Task: estimate the PET-OMat-S (machine-learned potential) result for rhombohedral Sr2PdZn in R3m.
Answer: volume 35.7 Å³ per atom

Q: What does GGA-PBEsol give for orthorhombic Mo3Ge2Si4 in C222?
A: The volume is 13.8 Å³ per atom.

Q: What does PET-OMat-S (machine-learned potential) give for tetragonal ordered Ge0.625Si0.375 in P-4m2?
A: The volume is 22.4 Å³ per atom.

Q: What does SevenNet-0 (machine-learned potential) give for rhombohedral La2RuZn3 in R-3m (remark: doubtful: it relaxed to a cell whose proportions differ from the given one's by over 8%)?
A: The volume is 20.5 Å³ per atom.

Task: estimate the HSE06+D3(BJ) result for trigonal ordered ZrSSe0.5Te0.5 in P3m1.
Answer: volume 23.6 Å³ per atom

Q: What does r2SCAN+D3(BJ)-ATM give for bcc Na?
A: The volume is 36.4 Å³ per atom.
Measurements on it find a volume of 39.49 Å³/atom (293 K, diffraction).

Task: estimate the r2SCAN+rVV10 result for monoclinic MoZr2Se3Te3 in Cm (remark: not the ground state).
Answer: volume 27.3 Å³ per atom

Q: What does rVV10 give for trigonal PbCdSe2 in P3m1?
A: The volume is 29.6 Å³ per atom.

Task: estimate the r²SCAN result for half-Heusler NbRuSb in F-43m (-1.2% biaxial strain in the (001) plane).
Answer: volume 19.3 Å³ per atom

Q: What does MS0 give for cubic MoRu in Pm-3m?
A: The volume is 14.8 Å³ per atom.

Task: estimate the GGA-PBEsol result for tetragonal InGa2P2As in I-4m2 (at 2 GPa).
Answer: volume 22.1 Å³ per atom

Task: estimate the HSE result for wurtzite InSb (+0.75% uniaxial strain along [0001]).
Answer: volume 35.2 Å³ per atom
Measurements on unstrained InSb (F-43m) find a volume of 33.98 Å³/atom (diffraction).

Q: What does MACE-MPA-0 (machine-learned potential) give for Hf2BSe in R3m?
A: The volume is 17.0 Å³ per atom.

Task: estimate the DFT-LDA result for hcp Ba (started as hcp).
Answer: volume 53.5 Å³ per atom
When Ba (Im-3m) is measured, the volume is 62.50 Å³/atom (5 K, diffraction).

Q: What does HSE give for Heusler TiFe2Sn in Fm-3m?
A: The volume is 13.3 Å³ per atom.
In experiments on it, the volume is 14.01 Å³/atom (diffraction).

Task: estimate the r²SCAN result for monoclinic ordered Cs0.5Rb0.5H2N in Pm.
Answer: volume 16.6 Å³ per atom

Task: estimate the PET-OMAD-S (machine-learned potential) result for triclinic Mg4Cd2TeSe5 in P1.
Answer: volume 27.9 Å³ per atom

Task: estimate the GGA-PBEsol result for hexagonal Ti4AlSnC2 in P-6m2.
Answer: volume 14.1 Å³ per atom

Q: What does PBEsol+SOC give for cubic FrCsAgTlCl6 in F-43m?
A: The volume is 28.9 Å³ per atom.

Task: estimate the r²SCAN result for tetragonal Li2CdPbO4 in I-42m.
Answer: volume 12.6 Å³ per atom

Task: estimate the HSE12+SOC result for orthorhombic ordered Hg0.4Zn0.6S0.4Te0.6 in Imm2 (+2% uniaxial strain along [100]).
Answer: volume 27.4 Å³ per atom

Q: What does GGA-PBEsol give for monoclinic ordered Mg0.5Cd0.5S0.25Te0.75 in Cm (-3.6% biaxial strain in the (001) plane)?
A: The volume is 30.0 Å³ per atom.

Q: What does r²SCAN give for TiWGe in P-62m?
A: The volume is 15.7 Å³ per atom.

Task: estimate the GGA-PBEsol result for MnP-type NiSi.
Answer: volume 11.8 Å³ per atom
When NiSi (Pnma) is measured, the volume is 12.15 Å³/atom (diffraction).